Calculated properties

When CuGd4LiO8 (space group Cmmm) is calculated with DFT (r2SCAN), the largest local moment is 6.85 Bohr magnetons, the saturation magnetization is 0.00 T and the magnetic energy difference ΔE = E_other − EFM (lowest-energy other order) is -5 meV per magnetic atom.
We ran r2SCAN+rVV10 on inverse perovskite InTi3N and found that its largest local moment is 0.37 Bohr magnetons, its saturation magnetization is 0.00 T, its absolute value of the spin polarization at EF is 0.00 % and its magnetic energy difference ΔE = E_other − EFM (lowest-energy other order) is -7 meV per magnetic atom.
We ran DFT (r2SCAN) on Co2Fe2SmB (space group Cmm2) (remark: 4f moments left out) and found that its largest local moment is 2.90 Bohr magnetons, its saturation magnetization is 0.00 T, its absolute value of the spin polarization at EF is 0.00 % and its magnetic energy difference ΔE = E_other − EFM (lowest-energy other order) is -14 meV per magnetic atom. When Co2Fe2SmB (CeCo4B type, P6/mmm) is measured, the saturation magnetisation is 0.891 T (4.2 K).
When Ba2AlV2F11 (space group P32) is calculated with r2SCAN+U, the largest local moment is 2.22 Bohr magnetons, the saturation magnetization is 0.00 T and the magnetic energy difference ΔE = E_other − EFM (lowest-energy other order) is -19 meV per magnetic atom.
When Co2La2Br (space group P-6m2) is calculated with DFT (r2SCAN) (remark: the magnetic order is undecided), the largest local moment is 1.71 Bohr magnetons, the saturation magnetization is 0.24 T, the absolute value of the spin polarization at EF is 43 % and the magnetic energy difference ΔE = E_other − EFM (lowest-energy other order) is 2 meV per magnetic atom.
We ran DFT (r2SCAN) on Mn2YPN (space group Cmcm) and found that its largest local moment is 2.74 Bohr magnetons, its saturation magnetization is 0.00 T, its absolute value of the spin polarization at EF is 0.00 % and its magnetic energy difference ΔE = E_other − EFM (lowest-energy other order) is -191 meV per magnetic atom.
When NiY2 (space group C2/m) is calculated with DFT (r2SCAN) (remark: the magnetic order is undecided), the largest local moment is 0.09 Bohr magnetons, the saturation magnetization is 0.08 T and the absolute value of the spin polarization at EF is 27 %.
When cobalt ludwigite (Co3O5B) is calculated with r2SCANh, the largest local moment is 2.56 Bohr magnetons, the saturation magnetization is 0.43 T and the magnetic energy difference ΔE = E_other − EFM (lowest-energy other order) is -20 meV per magnetic atom. Experimentally, Co3O5B (Pbam) has an ordered moment of 3.8 μB (for Co, the largest of four cobalt sites, at a low temperature, by neutron diffraction).
When AgNi2TeO6 (space group P1) is calculated with r2SCAN+U, the largest local moment is 1.69 Bohr magnetons, the saturation magnetization is 0.10 T and the magnetic energy difference ΔE = E_other − EFM (lowest-energy other order) is -26 meV per magnetic atom.
We ran DFT (r2SCAN) on Ti3CoSe6 (space group R-3) (remark: the magnetic order is undecided) and found that its largest local moment is 1.86 Bohr magnetons, its saturation magnetization is 0.00 T, its absolute value of the spin polarization at EF is 0.00 % and its magnetic energy difference ΔE = E_other − EFM (lowest-energy other order) is -8 meV per magnetic atom.
When In2Ti3 (space group P4/m) is calculated with DFT (r2SCAN), the largest local moment is 1.27 Bohr magnetons, the saturation magnetization is 0.00 T, the absolute value of the spin polarization at EF is 0.00 % and the magnetic energy difference ΔE = E_other − EFM (lowest-energy other order) is -24 meV per magnetic atom.
When ZrCrAs2 (space group P63mc) is calculated with DFT (r2SCAN), the largest local moment is 2.95 Bohr magnetons, the saturation magnetization is 0.00 T, the absolute value of the spin polarization at EF is 0.00 % and the magnetic energy difference ΔE = E_other − EFM (lowest-energy other order) is -49 meV per magnetic atom.
When VSc2O4 (space group C2/m) is calculated with r2SCAN+U, the largest local moment is 2.12 Bohr magnetons, the saturation magnetization is 0.00 T and the magnetic energy difference ΔE = E_other − EFM (lowest-energy other order) is -121 meV per magnetic atom.
We ran r2SCAN0 on MoLuO4 (space group C2/c) and found that its largest local moment is 0.47 Bohr magnetons, its saturation magnetization is 0.00 T and its magnetic energy difference ΔE = E_other − EFM (lowest-energy other order) is -3 meV per magnetic atom.
When Ni is calculated with DFT (r2SCAN), the largest local moment is 0.81 Bohr magnetons, the saturation magnetization is 0.82 T and the absolute value of the spin polarization at EF is 76 %. When it is measured, the ordered moment is 0.62 μB (for Ni, neutron scattering) and the saturation magnetisation is 0.61 T (cubic, 298 K).
When Ti3O5 (space group C2/m) is calculated with DFT (r2SCAN) (remark: the magnetic order is undecided), the largest local moment is 0.42 Bohr magnetons, the saturation magnetization is 0.00 T, the absolute value of the spin polarization at EF is 0.00 % and the magnetic energy difference ΔE = E_other − EFM (lowest-energy other order) is -6 meV per magnetic atom.
When FeVP2O8F2 (space group P-1) is calculated with r2SCAN+U, the largest local moment is 4.06 Bohr magnetons, the saturation magnetization is 0.00 T and the magnetic energy difference ΔE = E_other − EFM (lowest-energy other order) is -8 meV per magnetic atom.
When BiGd3O3 (space group C2/m) is calculated with DFT (r2SCAN), the largest local moment is 6.86 Bohr magnetons, the saturation magnetization is 0.00 T and the magnetic energy difference ΔE = E_other − EFM (lowest-energy other order) is -9 meV per magnetic atom.
We ran DFT (r2SCAN) on Fe3MgHo2 (space group R-3m) (remark: 4f moments left out) and found that its largest local moment is 2.58 Bohr magnetons, its saturation magnetization is 0.00 T, its absolute value of the spin polarization at EF is 0.00 % and its magnetic energy difference ΔE = E_other − EFM (lowest-energy other order) is -74 meV per magnetic atom.
We ran DFT (r2SCAN) on Mn2ErSi2 (space group I4/mmm) (remark: 4f moments left out) and found that its largest local moment is 2.35 Bohr magnetons, its saturation magnetization is 0.00 T, its absolute value of the spin polarization at EF is 0.00 % and its magnetic energy difference ΔE = E_other − EFM (lowest-energy other order) is -31 meV per magnetic atom. Experiment gives Mn2ErSi2 (I4/mmm) an ordered moment of 8.9 μB (for Er).
We ran r2SCAN+U on MnMgGe2O6 (space group R3) and found that its largest local moment is 4.14 Bohr magnetons, its saturation magnetization is 0.00 T and its magnetic energy difference ΔE = E_other − EFM (lowest-energy other order) is -3 meV per magnetic atom.
When MnCa5O6 (space group C2/m) is calculated with DFT (r2SCAN), the largest local moment is 4.31 Bohr magnetons, the saturation magnetization is 0.00 T and the magnetic energy difference ΔE = E_other − EFM (lowest-energy other order) is -1 meV per magnetic atom.
We ran r2SCAN+U on VMg2O3 (space group P-3m1) and found that its largest local moment is 2.18 Bohr magnetons, its saturation magnetization is 0.00 T and its magnetic energy difference ΔE = E_other − EFM (lowest-energy other order) is -272 meV per magnetic atom.
When V2GaN (space group P63/mmc) is calculated with DFT (r2SCAN), the largest local moment is 0.83 Bohr magnetons, the saturation magnetization is 0.00 T, the absolute value of the spin polarization at EF is 0.00 % and the magnetic energy difference ΔE = E_other − EFM (lowest-energy other order) is -12 meV per magnetic atom.
When Mo2Gd5O12 (space group C2/m) is calculated with DFT (r2SCAN) (remark: the magnetic order is undecided), the largest local moment is 6.86 Bohr magnetons, the saturation magnetization is 0.27 T and the magnetic energy difference ΔE = E_other − EFM (lowest-energy other order) is -5 meV per magnetic atom.
We ran DFT (r2SCAN) on Y3ScO (space group Pm-3m) and found that its largest local moment is 0.84 Bohr magnetons, its saturation magnetization is 0.00 T, its absolute value of the spin polarization at EF is 0.00 % and its magnetic energy difference ΔE = E_other − EFM (lowest-energy other order) is -62 meV per magnetic atom.
When Mn2HoPN (space group Cmcm) is calculated with DFT (r2SCAN) (remark: 4f moments left out), the largest local moment is 2.72 Bohr magnetons, the saturation magnetization is 0.00 T, the absolute value of the spin polarization at EF is 0.00 % and the magnetic energy difference ΔE = E_other − EFM (lowest-energy other order) is -181 meV per magnetic atom.
We ran DFT (r2SCAN) on Ta15K2O32 (space group P-1) and found that its largest local moment is 0.06 Bohr magnetons.
We ran r2SCAN+U on V4MgCu3O14 (space group P1) and found that its largest local moment is 0.67 Bohr magnetons, its saturation magnetization is 0.04 T and its magnetic energy difference ΔE = E_other − EFM (lowest-energy other order) is -10 meV per magnetic atom.
We ran r2SCAN+U on ReMnF6 (space group R-3) and found that its largest local moment is 4.26 Bohr magnetons and its saturation magnetization is 0.21 T.
We ran DFT (r2SCAN) on quadruple perovskite PrCu3Mn4O12 (space group Im-3) (remark: 4f moments left out; the magnetic order is undecided) and found that its largest local moment is 2.73 Bohr magnetons, its saturation magnetization is 0.60 T and its absolute value of the spin polarization at EF is 100 %.
We ran DFT (r2SCAN) on AlNi6Co (space group P4/mmm) and found that its largest local moment is 2.10 Bohr magnetons, its saturation magnetization is 0.72 T, its absolute value of the spin polarization at EF is 63 % and its magnetic energy difference ΔE = E_other − EFM (lowest-energy other order) is 17 meV per magnetic atom.